the (3-2-12) rhombohedral Sr6YAl(BO3)6 surface (space group R-3) was studied in r2SCAN (remark: about 2.4 eV less on a face of like energy), where its electron affinity at the semilocal level equals 0.69 eV and its VBM depth below vacuum (semi-local functional) equals 6.43 eV. Within r2SCAN, monoclinic Y7ScO12 (space group C2/c) is found to have an enthalpy of formation of -3.9 eV per atom. Sr2MgWO6 (space group C2/m) was studied in HSE06, where its calculated band-gap energy equals 4.5 eV. Experiment gives Sr2MgWO6 (I4/m) an optical gap of 3.6 eV (at room temperature, from the onset of optical absorption). Within r2SCAN, YNiHg (space group Cmcm) is found to have a bulk modulus K of 82 GPa. wurtz-stannite Li2CdSnS4 was studied in HSE06, where its calculated Eg^dir equals 3.09 eV. Experiment gives it an optical gap of 3.26 eV (diffuse-reflectance spectroscopy). Within r²SCAN+rVV10, monoclinic PdSeO3 (space group C2/m) is found to have a bulk modulus K of 37 GPa. SrLaN4 (space group C2) was studied in r2SCAN, where its enthalpy of formation equals -0.8 eV per atom. Within r2SCAN, monoclinic MgSc2Si2O8 (space group P21/c) is found to have a magnetic moment per atom of 0.0 Bohr magnetons per atom. rhombohedral Y4N3 (space group R-3m) was studied in r2SCAN, where its bulk modulus K equals 114 GPa. rhombohedral CaPdF6 (space group R-3) was studied in PBE0, where its calculated Eg^dir equals 5.43 eV, its volumetric mass density equals 3.45 g/cm³ and its formation energy with respect to competing phases equals -120 meV/atom. In the lab, CaPdF6 (R-3) shows a density of 3.81 g/cm³ (LiSbF6 type, X-ray). cubic Sr4GeAs4 (space group P-43n) was studied in r²SCAN+rVV10, where its surface energy of the most stable (001) termination equals 0.611 J/m2. monoclinic Cu2HgGeS4 (space group Pc) was studied in HSE06, where its calculated Eg^dir equals 1.36 eV, its calculated SOC-corrected band gap equals 1.35 eV, its volumetric mass density equals 5.41 g/cm³ and its formation energy with respect to competing phases equals 9 meV/atom. When Cu2HgGeS4 (high-temperature orthorhombic, Pmn21) is measured, the band gap is 1.6 eV. When Cu2HgGeS4 (stannite, I-42m) is measured, the density is 5.53 g/cm³ (300 K, X-ray). Within RPBE, the (010) monoclinic Fe6Ga2Al surface (space group C2/m) is found to have an E_ads(H) from RPBE of -0.30 eV, a RPBE Ead(CH3) of 1.03 eV and a H adsorption energy minus CH3 adsorption energy (RPBE) of -1.33 eV. The neutral point defect V_{Al} in orthorhombic Ba3Al2P4 (space group Pnma) was studied in r2SCAN, where its vacancy-induced Δμ_tot equals 1 μB. Within r2SCAN, orthorhombic Cu2HgIn2S5 (space group C2221) is found to have a bulk modulus K of 70 GPa. The neutral point defect V_{O} in KTP-type KSnO(AsO4) (O-rich chemical potentials) was studied in HSE06, where its formation energy equals 2.6 eV. Within a fit to the RPA's screening (on r²SCAN's bands), cubic HgCd3Te4 (space group P-43m) is found to have a range-separation parameter μ of 1.12 Å⁻¹. the (114) tetragonal In2SbAs surface (space group P-4m2) was studied in r2SCAN, where its surface energy equals 0.5 J/m2. rhombohedral Zn15BeTi16O48 (space group R3) was studied in r²SCANh, where its V/N equals 10 A^3/atom. triclinic Ag16SnSi7S24 (space group P1) was studied in r²SCANh, where its enthalpy of formation equals -0.5 eV per atom. CaAl2Si2-type BaCd2As2 was studied in r²SCAN+rVV10, where its V/N equals 27 A^3/atom. Within r²SCAN+rVV10, orthorhombic C3S2 (space group Cmce) is found to have a V/N of 20 A^3/atom. Within RPBE, the (010) orthorhombic MgTi4N5 surface (space group Immm) is found to have an E_ads(N) from RPBE of 1.13 eV. Within r2SCAN, the point defect Mg_{i} in monoclinic HfZrO4 (space group P21/c) (remark: may include the filling of a band) is found to have a binding energy of a single interstitial Mg atom of -2.55 eV and an insertion voltage V_ins (one Mg atom added) of -1.27 V. tetragonal FeGa2Se4 (space group P-42m) was studied in r2SCAN, where its G-modulus equals 26 GPa and its E-modulus equals 67 GPa. orthorhombic Na2GeO3 (space group Cmc21) was studied in r²SCAN+rVV10, where its G-modulus equals 30 GPa and its E-modulus equals 78 GPa. Within r²SCAN+rVV10, the neutral point defect V_{Bi} in orthorhombic BiCuTe2 (space group Pnma) is found to have a vacancy-induced Δμ_tot of 0.00 μB. Within RPA, on RPBE's structures, the (0001) rhombohedral RhCu4 surface (space group R-3m) (sites: 1) is found to have an oxygen adsorption energy in the random phase approximation of 0.33 eV, a ΔE_ads of OH at the RPA level of -0.28 eV and a RPA adsorption energy of O relative to that of OH of 0.60 eV. Within r2SCAN, tetragonal Ba16Ag8Sc7GaO32 (space group I4/mmm) is found to have a volumetric mass density of 5.81 g/cm³, a formation energy with respect to competing phases of 9 meV/atom and an atomisation energy per atom of 5.41 eV per atom. the (100) orthorhombic TbPt2CuGa2 surface (space group Cmmm) was studied in r2SCAN, where its surface energy equals 1.4 J/m2. orthorhombic TiGeTe4 (space group Cmc21) was studied in rev-vdW-DF2, where its volumetric mass density equals 6.24 g/cm³ and its formation energy with respect to competing phases equals 16 meV/atom. orthorhombic LiMn2Al8 (space group Pbam) was studied in r2SCAN, where its volumetric mass density equals 3.05 g/cm³, its formation energy with respect to competing phases equals 100 meV/atom, its atomisation energy per atom equals 3.45 eV per atom and its DOS at the Fermi level equals 0.28 per eV per atom.